Computed values

TM predicts that Si_{Ge} in Ti₂GeN (space group R3̄m) (site fraction 1/7) (remark: doubtful: it includes the strain energy of another functional's geometry) has a ΔE_sub of 0.07 eV.
MACE-MPA-0 (machine-learned potential) predicts that ordered BaSbAs₁.₅P₀.₅ (space group P1) has a V/N of 30.3 A^3/atom.
HSE06 predicts that a (100)-oriented AlZnLa surface (space group Imm2) (6.9 Å thick film) (remark: doubtful: it includes the strain energy of another functional's geometry) has a surface formation energy of 1.17 J/m^2.
PBEsol gives the (11-20) surface of LaYBi2 (space group R-3m) (6.8 Å film) a surface formation energy of 1.04 J/m^2.
PBEsol gives a (101̄1)-oriented TaSc₆O₁₂ surface (space group R3̄) (11.8 Å thick film) a density of states within about 0.2 eV of the Fermi energy of 0.497 states/eV per atom.
HSE06 predicts that Zn₈Pt (space group I4/mmm) has a density of states within about 0.4 eV of the Fermi energy of 0.226 states/eV per atom.
optPBE-vdW gives tungstenite (tungsten(IV) sulfide) (space group P6₃/mmc) a V/N of 18.9 A^3/atom. Experimentally, WS2 (P63/mmc) has a volume of 17.68 Å³/atom (diffraction).
r²SCAN predicts that neutral V_{Ba} in AgMgBa (space group I4/mmm) (30-atom supercell) has a density of states within about 0.4 eV of the Fermi energy of 0.696 states/eV per atom.
r²SCAN gives Ga₄NiIrSr₂ (space group Pm) a cell parameter a of 4.110 Å, a b lattice parameter of 7.208 Å, a length of lattice vector c of 5.977 Å, a D_calc of 7.039 g/cc, an average nearest-neighbor distance of 2.613 Å and a mean nearest-neighbour (NN) distance of nickel for a coordination number of 6 of 2.470 Å.
r²SCAN gives BiCa₂As (space group P4/mmm) a cell parameter a of 3.586 Å, a length of lattice vector c of 8.415 Å, a D_calc of 5.588 g/cc, an average nearest-neighbor distance of 3.196 Å and a minimum interatomic distance of 3.086 Å.
vdW-DF-cx gives neutral Sr_{Pt} in PtCa₃Sr (space group Pm3̄m) (40-atom supercell) a density of states within about 0.4 eV of the Fermi energy of 0.730 states/eV per atom.
r²SCAN gives Lu_{Sr} in Ruddlesden-Popper distrontium titanate (space group I4/mmm) (site fraction 1/10) a cell parameter a of 3.887 Å, a length of lattice vector c of 12.50 Å, an average nearest-neighbor distance at the 9-coordinate dopant site of 2.540 Å and a volume change per atom of -0.767 %.
BLYP gives ordered Zn₀.₆₂₅Cd₀.₃₇₅S (space group Cm) a conduction-band effective mass of 0.16 m_e.
rVV10 predicts that a (100)-oriented B₅P₂AsSb₂ surface (space group C2) (15.3 Å thick film) has a theoretical lowest direct band-gap energy E_dir of 0.377 eV.
HSE06 predicts that a (010)-oriented Pt₂B surface (space group Pnnm) (8.4 Å thick film) (remark: doubtful: it includes the strain energy of another functional's geometry) has a surface formation energy of 2.06 J/m^2.
LDA predicts that a (100)-oriented AlIn₂NP₂ surface (space group Imm2) (9.4 Å thick film) has an ionization potential (IP) of 5.25 eV.
r²SCAN predicts that Sb substituting for Se (next to 6 Pb) in Pb3Sn2S3Se2 (space group Cm) (1 in 6) has a ΔE_sub of 1.88 eV.
MACE-MPA-0 (machine-learned potential) predicts that Re substituting for Ga in wurtzite GaN (space group P63mc) (1 in 18) has a ΔE_sub of 5.22 eV.
PBEsol gives a (101)-oriented slab of Ga₁₀PdLa₂ (~13 Å thick, indexed on the ordered crystal's axes, outermost Ga replaced by Al) an average nearest-neighbor distance of 2.628 Å, a distance between the outermost atomic planes of 12.45 Å and a first-neighbor distance from a substitutional site to the film's host atoms of 2.443 Å.
r²SCAN predicts that the (11-20) surface of Ni2SnSb (space group P-6m2) (7.8 Å film) has a surface formation energy of 1.29 J/m^2.
r²SCAN gives V₂TiSi₆ (space group C222) a ΔEf of -0.48 eV atom⁻¹.
PBEsol gives a (001)-oriented Al₈Rh₂Fe surface (space group Immm) (10.7 Å thick film) (remark: not the ground state) a work function Φ of 4.57 eV.
PBEsol predicts that Sb_{Hg} in HgIn₄SeTe₂ (space group P2/m) (site fraction 1/4) has a density of states within about 0.4 eV of the Fermi energy of 0.370 states/eV per atom.
LDA+U predicts that V₃NbO₁₀ (space group P1) (remark: doubtful: it includes the strain energy of another functional's geometry) has a mixing energy relative to Nb₂O₅ and V₂O₅ in the C2/m structure of 13.93 meV per atom.
HSE06 predicts that a (100)-oriented WTa₁₀ surface (space group C2/m) (5.8 Å thick film) has a theoretical electronic band gap of 0.00 eV.
r²SCAN gives neutral V_{H} in BiInRbH (space group R3m) (32-atom supercell) (remark: doubtful: the moment doesn't fit the electron count, so bands are partly filled on this k-mesh) a net spin magnetic moment per cell of 0.853 μB and a maximum site-projected spin moment of 0.144 μB.
HSE06 gives Sn₃Pb₃Se₂Te₄ (space group Cm) (remark: doubtful: the k-points may have missed a band edge, or a crossing of bands) a theoretical widest gap in the density of states around EF of 0.480 eV and a theoretical E_gap (HOMO-LUMO) of 0.480 eV.
rigid-ion Morse (force field) predicts that a (101̄1)-oriented ilmenite-type zinc metagermanate surface (4.1 Å thick film) has a surface formation energy of 1.22 J/m^2.
LDA gives a sheet of Ta2CSeTe (space group P3m1) (1 layer) (remark: doubtful) a work function Φ of 5.26 eV.
optPBE-vdW predicts that Pb substituting for Sb in Zr5Sb3As (space group P63/mcm) (1 in 12) (remark: doubtful: it includes the strain energy of another functional's geometry) has a ΔE_sub of 0.77 eV.
HSE06 predicts that HfBC (space group P6̄m2) has a density of states within about 0.4 eV of the Fermi energy of 0.272 states/eV per atom.
MACE-MPA-0 (machine-learned potential) predicts that P substituting for Se in Zn3SSeTe (space group Imm2) (1 in 5) has a ΔE_sub of 1.05 eV.